Simulation summary

defect chalcopyrite HgGa2S4 (I-4) by r²SCAN => high-frequency dielectric constant ε∞ (r2SCAN) 6.13
V2W (Fd-3m), (110) surface by r²SCAN => E_surf 3.3 J m⁻²
AgCuSiTe3 (Cc), temperature: 300 by Boltzmann equation in PET-MAD, on a structure that the potential relaxed and DFT didn't => wave-like tunneling fraction of κL at room temperature from the Boltzmann transport equation with a machine learning potential 6.60 %, fractional four-phonon scattering rate Γ4/Γ_tot of heat-carrying phonons at room temperature from the Boltzmann transport equation (BTE) using an ML interatomic potential 16.6 %, cutoff MFP giving half of the total lattice thermal conductivity at room temperature by the BTE with a machine-learned force field 62.9 nm, κL along a at room temperature (MLIP, BTE) 1.73 W m⁻¹ K⁻¹, lattice thermal conductivity κb at room temperature from BTE calculations with an ML potential 1.35 W m⁻¹ K⁻¹, c-axis phonon thermal conductivity κph at room temperature (Boltzmann transport equation, MLFF) 1.77 W m⁻¹ K⁻¹
silver indium sulfide (P2_12_12_1) by r²SCAN => E_form -0.5 eV per atom
Hf2TiO3 (hafnium titanium oxide) (P-62m) by r²SCAN => net magnetization 0.0 μB per atom
Ge2N4Nb (P6_3/mmc) by r²SCAN => elastic shear modulus 72 GPa, elastic modulus (E) 176 GPa
calcite-type scandium borate, temperature: 300 by r²SCAN => κL along c at room temperature (r2SCAN-BTE) 17.15 W m⁻¹ K⁻¹ [experiment: thermal conductivity 23 W/(m K) (along c, 300 K, absolute steady-state longitudinal heat flow)]
t-zirconia by HSE => calculated band-gap energy 5.7 eV [experiment: band gap 5.8 eV (tetragonal)]
MoReGe3As (Cm) by r²SCAN => theoretical density 9.65 g/cc, formation energy ΔEcp relative to the most competing phases 57 meV/atom, E_coh 4.67 eV per atom, DOS at EF 0.23 per eV per atom
Mg2CdTe3 (magnesium cadmium telluride) (P3m1) by r2SCAN+rVV10 => net magnetization 0.0 μB per atom
BaThTe3 (barium thorium telluride) (Pnma), temperature: 300 by Boltzmann equation in PET-MAD, on a structure that the potential relaxed and DFT didn't => wave-like tunneling fraction of κL at room temperature from the Boltzmann transport equation with a machine learning potential 20.00 %, fractional four-phonon scattering rate Γ4/Γ_tot of heat-carrying phonons at room temperature from the Boltzmann transport equation (BTE) using an ML interatomic potential 15.0 %, cutoff MFP giving half of the total lattice thermal conductivity at room temperature by the BTE with a machine-learned force field 5.0 nm, κL along a at room temperature (MLIP, BTE) 0.84 W m⁻¹ K⁻¹, lattice thermal conductivity κb at room temperature from BTE calculations with an ML potential 0.98 W m⁻¹ K⁻¹, c-axis phonon thermal conductivity κph at room temperature (Boltzmann transport equation, MLFF) 0.81 W m⁻¹ K⁻¹
Li11Nb12O36 (P1) by r²SCAN => bulk modulus K 111 GPa